crystal & space group & system & method & remark & result & experiment \\
\hline
180° domain wall on the (10$\bar{1}$0) plane in wurtzite Ga$_{0.750}$Sc$_{0.250}$N & - & IDB* zigzag wall, one random alloy configuration, 216-site supercell & r²SCAN+rVV10 & - & cell length a (monodomain) 3.267 angstrom; single-domain lattice parameter c 5.195 angstrom & - \\
gadolinium-doped Ga$_{0.75}$Sc$_{0.25}$N, rocksalt phase, doping level 2.08% of cation sites & - & stress-free, Ga$_{35}$Sc$_{12}$GdN$_{48}$ SQS supercell, one configuration & DFT-LDA & not checked against measurements & cell parameter a 4.274 angstrom & - \\
layered hexagonal (held flat) AlN with B on 8.33% of the cation sites, with the dopants confined to every second basal plane & - & stress-free, Al44B4N48 cell & GGA-PBEsol & not checked against measurements & cell parameter a 3.240 angstrom; lattice constant c 4.215 angstrom & - \\
scandium-doped AlN, rocksalt phase, doping level 8.33% of cation sites & - & stress-free, Al$_{44}$Sc$_{4}$N$_{48}$ SQS supercell, one configuration & DFT-LDA & - & cell parameter a 4.055 angstrom & - \\
layered hexagonal (held flat) Ga0.75Sc0.25N with In on 4.17% of the cation sites & - & stress-free, one quasi-random Ga34Sc12In2N48 cell & DFT-LDA & not checked against measurements & cell parameter a 3.403 angstrom; lattice constant c 4.544 angstrom & - \\
Al$_{2}$Mg & I4$_{1}$/amd & - & r2SCAN meta-GGA & - & unit-cell edge length a 4.149 angstrom; lattice parameter c 24.879 angstrom & - \\
Ni3Sn-type Ni$_{3}$Zr & - & - & r2SCAN meta-GGA & - & unit-cell edge length a 5.268 angstrom; lattice parameter c 4.268 angstrom & a = 5.309, c = 4.303 Å (diffraction) \\
polar orthorhombic HfO$_{2}$ with both Sn substitution (6.25% of cation sites) and uncompensated O-site vacancies (1.56% of O sites) & - & stress-free, Hf$_{30}$Sn$_{2}$O$_{63}$ SQS supercell, one configuration & GGA-PBEsol & not checked against measurements & cell parameter a 5.241 angstrom; unit-cell edge b 5.010 angstrom; lattice constant c 5.055 angstrom & - \\
polar orthorhombic (Pca21) ZrO$_{2}$ with In on 12.5% of the cation sites and Ta on 12.5% of the cation sites & - & stress-free, Zr$_{24}$In$_{4}$Ta$_{4}$O$_{64}$ SQS supercell, one configuration & HSE06 hybrid DFT & not checked against measurements & cell parameter a 5.279 angstrom; unit-cell edge b 5.039 angstrom; lattice constant c 5.081 angstrom & - \\
arsenic-substituted GaN in the wurtzite structure at an anion-site concentration of 2.08% & - & variable-cell relaxation to zero stress, Ga$_{48}$N$_{47}$As supercell & r2SCAN meta-GGA & not checked against measurements & cell parameter a 3.200 angstrom; lattice constant c 5.214 angstrom & - \\
polar Pca2₁ Hf$_{0.5}$Zr$_{0.5}$O$_{2}$ with cation-site Ta and anion-site N fractions of 3.12% and 1.56% respectively & - & stress-free, Zr$_{16}$Hf$_{15}$TaO$_{63}$N SQS supercell, one configuration & DFT-LDA & not checked against measurements & cell parameter a 5.196 angstrom; unit-cell edge b 4.992 angstrom; lattice constant c 5.014 angstrom & - \\
wurtzite AlN with B on 16.7% of the cation sites & - & stress-free, one quasi-random Al40B8N48 cell & r2SCAN meta-GGA & not checked against measurements & cell parameter a 3.022 angstrom; lattice constant c 4.849 angstrom & - \\
LiPd$_{2}$Sn & Fm$\bar{3}$m & - & GGA-PBEsol & the lattice has imaginary phonons at 295 K in one or more functionals & unit-cell edge length a 6.2515 angstrom & a = 6.264 Å (Heusler L21, 300 K, powder XRD) \\
antiperovskite Sc3AlC & Pm-3m & - & r2SCAN meta-GGA & - & unit-cell edge length a 4.502 angstrom & a = 4.48 Å (powder) \\
polar orthorhombic HfO$_{2}$ with Ce substituting for 6.25% of the cations & - & (001) growth plane, 0% biaxial strain, disorder represented by a single quasi-random Hf$_{30}$Ce$_{2}$O$_{64}$ supercell & GGA-PBEsol & not checked against measurements & cell parameter a 5.247 angstrom; unit-cell edge b 5.045 angstrom; lattice constant c 5.071 angstrom & - \\
bulk bcc Cr & - & mechanically free & r²SCAN+rVV10 & not checked against measurements & lattice constant a 2.820 Å & - \\
polar orthorhombic (Pca21) HfO2 with Ti on 25% of the cation sites & - & stress-free, one quasi-random Hf24Ti8O64 cell & DFT-LDA & not checked against measurements & cell parameter a 5.128 angstrom; unit-cell edge b 4.897 angstrom; lattice constant c 4.936 angstrom & - \\
TiS & P-6m2 & - & RPBE & - & unit-cell edge length a 3.296 angstrom; lattice parameter c 3.242 angstrom & a = 3.287, c = 3.21 Å (powder) \\
rock-salt Al$_{0.67}$Sc$_{0.33}$N with 6.25% Si substitution and 2.08% compensating cation vacancies (both per cation site) & - & stress-free, Al$_{28}$Sc$_{16}$Si$_{3}$N$_{48}$ SQS supercell, one configuration & r2SCAN meta-GGA & not checked against measurements & cell parameter a 4.211 angstrom & - \\
hexagonal wurtzite AlN & - & (0001) thin film under -1% biaxial strain & r2SCAN meta-GGA & not checked against measurements & cell parameter a 3.076 angstrom; lattice constant c 5.006 angstrom & - \\
random bcc W0.917Ru0.083 alloy & - & - & r2SCAN meta-GGA & - & cell length a 3.158 angstrom; mean nearest-neighbour Ru-Ru distance 2.950 angstrom; mean Ru-W bond length 2.743 angstrom; mean nearest-neighbour W-W distance 2.733 angstrom & - \\
perovskite SrTiO3 with 1 Zn for Ti and 2 La for Sr in 4 formula units & - & lowest arrangement found, stress-free, space group P1, pseudocubic axes a ≤ b ≤ c & GGA-PBEsol & not checked against measurements & lattice parameter along the a axis 3.903 angstrom; cell parameter along the b axis 3.919 angstrom; lattice parameter c 3.919 angstrom; V/f.u. 59.96 Å^3; average bond angle at the anions bridging octahedra 159.8 °; largest cell-angle deviation Δθ$_{max}$ from 90° 0.1 ° & - \\
Sc-substituted AlN in the layered hexagonal phase, kept flat, with Sc at 27.1% cation-site occupancy & - & +1% biaxial strain relative to the wurtzite phase's (0001) plane, one Al$_{35}$Sc$_{13}$N$_{48}$ SQS cell & r²SCAN+rVV10 & not checked against measurements & cell parameter a 3.261 angstrom; lattice constant c 4.423 angstrom & - \\
NaCl-type AlN with magnesium substituting for 2.08% of the cations and oxygen for 2.08% of the anions & - & stress-free, Al$_{47}$MgN$_{47}$O SQS supercell, one configuration & GGA-PBEsol & not checked against measurements & cell parameter a 4.050 angstrom & - \\
Mg-substituted ZnO in the layered hexagonal phase, kept flat, with Mg at 75% cation-site occupancy & - & stress-free, Mg$_{36}$Zn$_{12}$O$_{48}$ SQS supercell, one configuration & r2SCAN meta-GGA & not checked against measurements & cell parameter a 3.475 angstrom; lattice constant c 4.234 angstrom & - \\
rutile-structured TiO$_{2}$ with Ti-site co-substitution of 1 Al and 1 Ta per 8-f.u. supercell & - & coherent epitaxial (101) film on IrO$_{2}$, most stable of the arrangements tested, P1 structure, in the ideal rutile frame & r²SCAN+rVV10 & not checked against measurements; for one orientation of the dopants & lattice parameter along the a axis 4.625 angstrom; cell parameter along the b axis 4.474 angstrom; lattice parameter c 2.965 angstrom; V/f.u. 30.68 Å^3; largest cell-angle deviation Δθ$_{max}$ from 90° 0.4 ° & - \\
polar orthorhombic (Pca21) HfO$_{2}$ with Gd on 3.12% of the cation sites and Nb on 3.12% of the cation sites & - & stress-free, Hf$_{30}$GdNbO$_{64}$ SQS supercell, one configuration & GGA-PBEsol & not checked against measurements & cell parameter a 5.236 angstrom; unit-cell edge b 5.026 angstrom; lattice constant c 5.050 angstrom & - \\
layered hexagonal (held flat) AlN with Mg on 12.5% of the cation sites and Ti on 12.5% of the cation sites & - & stress-free, one quasi-random Al36Mg6Ti6N48 cell & DFT-LDA & not checked against measurements & cell parameter a 3.329 angstrom; lattice constant c 4.137 angstrom & - \\
ZB GaN:Mg,O (8.33% of cations replaced by Mg, 8.33% of anions by O) & - & stress-free, Ga$_{44}$Mg$_{4}$N$_{44}$O$_{4}$ SQS supercell, one configuration & GGA-PBEsol & not checked against measurements & cell parameter a 4.511 angstrom & - \\
planar layered-hexagonal ZnO, constrained flat & - & +3% biaxial strain relative to the wurtzite phase's (0001) plane & DFT-LDA & not checked against measurements & cell parameter a 3.283 angstrom; lattice constant c 4.589 angstrom & - \\
BaPd & Cmcm & axes a < c < b & RPBE & - & unit-cell edge length a 4.512 angstrom; unit-cell edge length b 12.167 angstrom; lattice parameter c 4.803 angstrom & - \\
silicon-doped wurtzite Al$_{0.75}$Sc$_{0.25}$N (6.25% of the cation sites) with 2.08% compensating cation vacancies & - & stress-free, Al$_{32}$Sc$_{12}$Si$_{3}$N$_{48}$ SQS supercell, one configuration & r2SCAN meta-GGA & not checked against measurements & cell parameter a 3.216 angstrom; lattice constant c 5.006 angstrom & - \\